DFT results

Within r²SCAN+D3(BJ), AlB6N7 (Fmm2) is found to have a direction-averaged hole mass m_h (harmonic mean) of 1.133 m_0.

Within Tersoff (force field), Ge7Si5 (Cm) (-2.4% biaxial strain in the (001) plane) is found to have a ΔE vs. the undeformed cell of 13.70 meV atom⁻¹ and a direction-averaged in-plane stress σ_ip (positive for tension) of -4.361 GPa.

ordered PbHf0.5Ti0.5O3 (Fm-3m) was studied in DFT (PBEsol), where its average volume per atom equals 13.0 Å³ per atom.

Within DFT (PBEsol), Cr2MoO9 (P4/mmm) (at 2.5 GPa) is found to have a unit-cell parameter a of 3.656 Å, a unit-cell edge length c of 10.87 Å, a calculated density of 3.929 g/cm³, an average nearest-neighbor distance ⟨d_NN⟩ of 1.805 Å, a shortest center-to-vertex distance in the Mo coordination polyhedron of 1.828 Å and a largest Mo–ligand distance in the first coordination shell of 1.890 Å.

Within DFT (PBE), CrVBi2 (P-3m1) (+0.8% biaxial strain in the (0001) plane) is found to have a net magnetic moment μ of 1.19 μB per atom.

Within DFT (PBEsol), RhCo3 (Pm-3m) (remark: doubtful: it includes the strain energy of another functional's geometry) is found to have a relative total energy (Cmmm phase taken as zero) of -6.17 meV atom⁻¹.

LiCl (F-43m) was studied in optB86b-vdW, where its average volume per atom equals 20.4 Å³ per atom. As measured, LiCl (Fm-3m) has a volume of 17.00 Å³/atom (diffraction).

Within DFT (PBEsol), CoAgCu2 (Pmm2) (+1.6% uniaxial strain along [001]) is found to have a density of states N(E) averaged over approximately E_F ± 0.2 eV of 0.874 states/eV per atom, a Fermi velocity averaged over the Fermi surface of 2.968 10⁵ m/s, a spin polarization around the Fermi energy of -62.29 %, a highest spin magnetic moment among all atomic sites of 1.625 μ_B and a ΔE vs. the undeformed cell of 0.977 meV atom⁻¹.

MgAu2SiS4 (Pmn2_1) was studied in DFT-LDA, where its conduction-band effective mass equals 0.47 m_0.

Within AM05, La2FeO4 (I4/mmm) is found to have a net magnetic moment μ of 0.42 μB per atom.

Within DFT (PBE), Zr4Ta4SiCN4 (C222) is found to have a calculated E_gap of 0.00 eV.

Te2As2S (C2/m) (+1.2% biaxial strain in the (100) plane) was studied in DFT-LDA, where its ΔE vs. the undeformed cell equals 2.219 meV atom⁻¹ and its direction-averaged in-plane stress σ_ip (positive for tension) equals 1.170 GPa.

ordered Zr0.5Ti0.5Si (Pmmn) (at 8 GPa) was studied in DFT (PBEsol), where its unit-cell parameter a equals 3.629 Å, its b equals 7.338 Å, its unit-cell edge length c equals 4.602 Å, its calculated density equals 5.292 g/cm³, its average nearest-neighbor distance ⟨d_NN⟩ equals 2.571 Å and its shortest center-to-vertex distance in the Zr coordination polyhedron equals 2.694 Å.

Cd2Au (I4/mcm) was studied in r2SCAN meta-GGA, where its density of states N(E) averaged over approximately E_F ± 0.2 eV equals 0.348 states/eV per atom.

ordered Al0.75Ga0.25Sb0.5As0.5 (Cmm2) (+2.4% biaxial strain in the (001) plane) was studied in DFT-LDA, where its calculated minimum direct band gap equals 0.438 eV.

Within r2SCAN meta-GGA, tetragonal Sr2MgWO6 (-3% biaxial strain in the (001) plane) (remark: doubtful) is found to have a conduction-band effective mass of 1.30 m_0.